Calculated properties

Formula  Space group  Case  Method  Atomic volume [Å3/atom]  experiment
TaNb$_2$HfN$_4$  P3m1  -  LDA  11  -
lead diselenide  I4/mcm  -  GGA-PBEsol  26  -
ZrCuSn  P63mc  +1.5% biaxial strain in the (0001) plane  r²SCAN  19  -
ordered Mo$_{0.625}$W$_{0.375}$  P4/mmm  -  HSE06  16  -
rock-salt magnesium selenide  -  -  GGA-PBEsol  20  -
A15 IrNb$_3$  -  -  LDA  16  volume 16.92 Å³/atom (diffraction)
Li$_3$Ni  P4/mmm  -  r²SCAN  15  -
RhYTe  F$\bar{4}$3m  (111) biaxial strain, ε = -1.6%  GGA-PBEsol  22  -
Mn$_6$N  P$\bar{3}$1m  (0001) biaxial strain, ε = +1.6%  r²SCAN  10  -
LaYO2  R-3m  at 1.5 GPa  HSE06  20  -
ordered Hf$_{1.5}$Zr$_{0.5}$Mo$_3$Cr  R3m  -  GGA-PBEsol  17  -
Al3GaS4F4  P3m1  -  r2SCAN+D3(BJ)  19  -
CdCa$_2$C$_3$N$_6$  C2/m  -  r²SCAN  14  -
Na2CuAg3Cl6  C2  -  GGA-PBEsol  25  -
LaRh2B2C  I4/mmm  -  r²SCAN  13  -
TlCsO$_2$  R$\bar{3}$m  (0001) biaxial strain, ε = -1.5%  r2SCAN+D3(BJ)-ATM  18  -
GaSc$_2$P  Cmcm  -  PET-OMat-S (machine-learned potential)  20  -
CsRb3AuICl2  Pm  -  CAM-B3LYP  45  -
AgCo$_2$Ru  P3m1  -  MACE-MPA-0 (machine-learned potential)  13  -
Hf3NbCN3  Amm2  -  HISS+SOC  11  -
LaInSe2  Amm2  -  LDA  25  -
LaAgSSe  R-3m  -  GGA-PBEsol  24  -
B1 zinc monoxide  -  uniaxial strain ∥ [001]: +1%  TPSS  10  unstrained ZnO (P63mc): volume 11.90 Å³/atom (293 K, diffraction)
BaGeAs$_2$O$_8$  C2/m  -  r²SCAN  14  -